Simulation summary

WMoRu5Ir in Amm2
functional: DFT (PBEsol)
formation energy: -0.15 eV atom⁻¹

monoclinic Sn₂ZnGeO₄ in Cm, P = 2 GPa
functional: rev-vdW-DF2
d_max from Sn to its first coordination shell: 2.353 Å
relative change in volume ΔV/V0: -3.964 %

rhombohedral Co₄FeCrGe₂ in R-3m, +2% biaxial strain in (0001), no Poisson relaxation
functional: DFT (PBEsol)
remark: doubtful
E_strained − E_unstrained: 13.74 meV per atom

V6PbGe in P-6m2
functional: DFT (PBEsol)
formation energy: 0.01 eV atom⁻¹

rocksalt ZrC in Fm-3m
functional: DFT (r2SCAN)
average volume per atom: 13.1 Å³ per atom
lab value: volume = 12.98 Å³/atom (298 K, diffraction)

tetragonal TiZrHf₂O₈ in I-42m
functional: DFT (PBEsol)
lowest optical-branch frequency at the BZ center (negative for an imaginary mode): 65.91 1/cm
mean high-frequency relative permittivity: 5.586
isotropically averaged refractive index n(λ → ∞): 2.364
Δn (ne − no): -0.133

trigonal Au₃CsSe₂ in P-3m1, -1.5% equibiaxial strain in (10-10)
functional: DFT (PBEsol)
calculated smallest direct gap: 1.611 eV

orthorhombic ordered Sn₀.₅Ge₀.₅Se in Pmc2₁, under uniaxial strain of +2% in the [100] direction
functional: rev-vdW-DF2
remark: doubtful
electron band mass: 0.22 m_e

tetragonal Zr₂CaSrO₆ in P4/mmm
functional: rigid-ion Morse (force field)
lowest optical-branch frequency at the BZ center (negative for an imaginary mode): -84.70 1/cm

alpha-CoNaO₂, under uniaxial strain of +1% in the [1-100] direction
functional: DFT (PBEsol)
E_strained − E_unstrained: 0.738 meV per atom
uniaxial stress (+ tensile, − compressive): 2.779 GPa

tetragonal Hg₂CuCo in P4/mmm
functional: LAK
net magnetic moment μ: 0.44 Bohr magnetons per atom

orthorhombic Ga₆Fe₆Sc in Immm
functional: DFT (LDA)
calculated bandgap energy: 0.00 eV